r2SCAN+rVV10 predicts that Mo2Se6W in P-6m2, hexagonal has a unit-cell edge length a of 3.307 angstrom, a c of 20.29 angstrom, a mass density of 7.344 g cm⁻³ and an average distance from each atom to its closest neighbor of 2.531 angstrom.
rev-vdW-DF2 predicts that manganese tribromide in R-3, rhombohedral (spins antiparallel between neighbouring (0001) planes) has a highest spin magnetic moment among all atomic sites of 3.702 Bohr magnetons and an energy relative to the FM-initialized state of 25.03 meV per Mn atom.
LDA gives Cs2CuF6Rb in Fm-3m, cubic a highest spin magnetic moment among all atomic sites of 1.103 Bohr magnetons.
HSE gives AlCdCsP2 in C2/m, monoclinic a theoretical E_gap of 1.75 eV.
r²SCAN gives F3InK in R3, rhombohedral a formation enthalpy of -2.70 eV/atom.
PBEsol+DMFT predicts that CrCu3 in Pmmn, orthorhombic ((001) in-plane biaxial strain of +1%) has a max. long-lived d moment (PM state) of 3.986 Bohr magnetons and a largest instantaneous d-shell magnetic moment of 4.122 Bohr magnetons.
r²SCAN predicts that Ta3Sb4 in I4/mmm has a unit-cell edge length a of 3.609 angstrom, a c of 22.39 angstrom, a mass density of 11.72 g cm⁻³ and an average distance from each atom to its closest neighbor of 2.873 angstrom.
PET-MAD-S 1.6 (machine-learned potential) gives AgCu2GaS4 in Pmn21, orthorhombic a formation enthalpy of -0.43 eV/atom.
EAM (force field) predicts that Ni3PtTa8 in I4122, tetragonal has a G_Hill of 52.06 GPa, an E_VRH of 141.5 GPa, an ω_max(Γ) of the simulation cell of 284.2 1/cm, a relative energy E_rel (reference: P422 ordering) of 5.363 meV atom⁻¹, a ν (Hill average) of 0.359 and a longitudinal wave speed cL in a polycrystal of 3.882 km s⁻¹.
MACE-MPA-0+D3(BJ) (machine-learned potential) gives 1T-CCl2Sc2 in P-3m1, trigonal an incompressibility of 55 GPa.
SevenNet-l3i5 (machine-learned potential) predicts that MoPt3Si2 in P4/mmm, tetragonal has a cell volume per atom of 14.7 Å³ per atom.
r²SCAN predicts that AsHgSb in P3m1, trigonal ((0001) in-plane biaxial strain of +2%) has a cell volume per atom of 27.3 Å³ per atom.
TM predicts that ZrTiGe2O8 in I-4 (+2.4% biaxial strain in the (001) plane, other dimensions held) has a theoretical E_gap of 2.56 eV.
MACE-MPA-0 (machine-learned potential) gives AlCoRuZr in F-43m, cubic a formation enthalpy of -0.59 eV/atom.
vdW-DF2 gives S7SnTeW3 in P3m1, trigonal (remark: doubtful: the gap is so narrow that the bands may be crossed or inverted) a theoretical lowest direct bandgap of 0.650 eV.
SCAN gives MgCdSTe in R3m a me* of 0.18 m_0.
LDA gives MgPb2Te4Zn in R3m, rhombohedral (remark: doubtful: the gap is so narrow that the bands may be crossed or inverted) a theoretical lowest direct bandgap of 0.577 eV.
In experiments on Ga2Te5 (I4/m), the smallest direct gap is 1.36 eV (film, optical absorption corrected for scattering). RS-DDH gives digallium pentatelluride in I4/m, tetragonal a theoretical lowest direct bandgap of 1.521 eV.
GGA-PBEsol predicts that O6Sb2Se in Ccce, orthorhombic has a me* of 0.53 m_0.
MACE-MPA-0 (machine-learned potential) gives double perovskite barium erbium niobate a formation enthalpy of -3.22 eV/atom.
r2SCAN+D4 gives MgHg2S3 in Cm (Cm order) a theoretical E_gap of 0.84 eV.
vdW-DF-C09 predicts that F6Ge4S in R3, rhombohedral has a theoretical lowest direct bandgap of 3.034 eV.
HSE gives Hg3Zn4Te7 in R3m (-4.5% biaxial strain in the (0001) plane) a theoretical lowest direct bandgap of 0.519 eV.
LDA gives AlIn2Sb3 in Cm, monoclinic (remark: doubtful: the gap is so narrow that the bands may be crossed or inverted) a theoretical E_gap of 0.13 eV.